First-principles data

Formula, Space group, System, Theory, Remark, Result, experiment
CaBi2O6, P-31m, -1% biaxial strain in the (10-10) plane, PBEsol, -, mean electron mass 0.33 m_e, -
Lu2RhCuGe4, Amm2, -, r2SCAN, -, density of states within about 0.2 eV of the Fermi level 0.265 states/eV per atom, -
C9H6AuClN3PS3, P-1, -, HSE06+D3, -, lattice constant a 8.158 Å; lattice constant b 8.754 Å; lattice constant c 10.76 Å; density 2.458 g/cm³; mean distance to the nearest neighbour 1.342 Å; shortest distance from C to its first shell of neighbours 1.079 Å, "a = 8.07, b = 8.608, c = 10.518 Å (single crystal, 100 K, single-crystal X-ray diffraction, on the paper's own axes)"
Hf4S, Pm-3m, -, LDA, doubtful: it includes the strain energy of another functional's geometry, energy of formation -0.46 eV/atom, -
Au5Al, Pmmn, -, MACE-MPA-0 (machine-learned potential), without LO-TO splitting, top optical phonon 240 cm-1, -
CdCuZn2Se4, I-42m, -, PET-OMat-S (machine-learned potential), -, elastic constant C44 23.08 GPa; Poisson's ratio (Hill average) 0.364; longitudinal speed of sound in a polycrystal 3.777 km/s; transverse speed of sound in a polycrystal 1.746 km/s; elastic Debye temperature 202.4 K, -
NbNi3Ge2, P63/mmc, -, LDA, -, density of states within about 0.4 eV of the Fermi level 0.658 states/eV per atom, -
stannite Cu2ZnSiTe4, I-42m, +0.8% biaxial strain in the (001) plane, HSE06, -, lattice constant a 6.041 Å; lattice constant c 11.87 Å; density 5.604 g/cm³; mean distance to the nearest neighbour 2.574 Å; shortest distance from Zn to its first shell of neighbours 2.699 Å; longest distance from Zn to its first shell of neighbours 2.699 Å, "unstrained Cu2ZnSiTe4 (stannite, I-42m): density = 5.77 g/cm³ (300 K, X-ray); unstrained Cu2ZnSiTe4 (tetragonal, I-42m): a = 5.98, c = 11.78 Å"